First-principles data

PET-OMat-S (machine-learned potential) gives B1 lead monotelluride a volume per atom of 35.5 Å3/atom. As measured, it has a volume of 33.60 Å³/atom (diffraction). DFT (PBEsol) predicts that a (110)-oriented surface of fluorite-type cobalt disilicide (Fm3̄m) (9.4 Å film) has a specific surface energy of 2.00 J/m². DFT (PBEsol) gives orthorhombic NiCo₂Ti₃Si₃ (Amm2) an enthalpy of formation of -0.85 eV atom⁻¹. r2SCAN meta-GGA predicts that a (001)-oriented surface of B1 sodium iodide (12.8 Å film) has an avg. NN distance rNN of 3.185 Å, a film thickness measured between the outermost atomic centers of 9.841 Å and a shortest nearest-neighbor distance of 3.142 Å. HSE03 predicts that ilmenite nickel titanium trioxide (remark: not the ground state) has a maximum site-projected spin moment of 1.686 μB. Experiment gives NiTiO3 (R-3) an ordered moment of 2.3 μB (for Ni, neutron diffraction). DFT-LDA predicts that the point defect Ge_Al in rhombohedral AlGaO₃ (R3c) (25% Ge) (remark: doubtful: the moment doesn't fit the electron count, so bands are partly filled on this k-mesh) has a computed maximum gap around the Fermi energy of 2.445 eV and a computed E_gap (HOMO-LUMO) of 0.000 eV. When AlGaO3 (alloy, R-3c) is measured, the band gap is 6.45 eV (film, XPS energy-loss onset). rVV10 gives a two-dimensional crystal of tetragonal CuSnO₂ (P4mm) (3 layers) (remark: doubtful) a D(EF) of 0.262 states/eV per atom. DFT (PBE) predicts that a (001)-oriented surface of cubic Fe (elemental iron) (Fm3̄m) (3.4 Å film) (remark: doubtful) has an electronic density of states near the Fermi level (within about 0.2 eV) of 2.466 states/eV per atom. rev-vdW-DF2 gives NbWS4 (Cm) a volume per atom of 18.4 Å3/atom. DFT (PBEsol) gives a (001)-oriented surface of tetragonal tungsten silicide (15.6 Å film) a specific surface energy of 2.83 J/m². rev-vdW-DF2 gives the point defect Cr_Ge in trigonal GeSe₂ (germanium(IV) selenide) (P3̄m1) (1 in 9) a lattice constant a of 3.665 Å, a c of 5.705 Å, a ⟨d⟩ from the doped site to its 6 NNs of 2.494 Å and a lattice volume change on a per-atom basis of -3.571 %. DFT (PBE) predicts that a (112̄0)-oriented surface of rhombohedral Ca₂N (calcium subnitride) (R3̄m) (9.0 Å film) has a work function of 2.34 eV. As measured, Ca2N (R-3m) has a work function of 2.6 eV (plane perpendicular to the anionic electron layer). DFT (PBE) gives Ba2LaTaO6 (C2/m) a shortest nearest-neighbor distance of 2.022 Å. vdW-DF2 gives a (010)-oriented surface of monoclinic VTaO₅ (P2₁/m) (3.7 Å film) an IP of 7.05 eV. PBE+D4 gives rhombohedral Bi₂Te₃ (dibismuth tritelluride) (R3̄m) an enthalpy of formation of -0.23 eV atom⁻¹. Experiment gives it a formation enthalpy of -77.4 kJ/mol, or -0.16 eV/atom (298 K). DFT (PBEsol) gives a (110)-oriented surface of orthorhombic NiCoFe₂B₂ (Fmm2) (5.3 Å film) a specific surface energy of 2.87 J/m².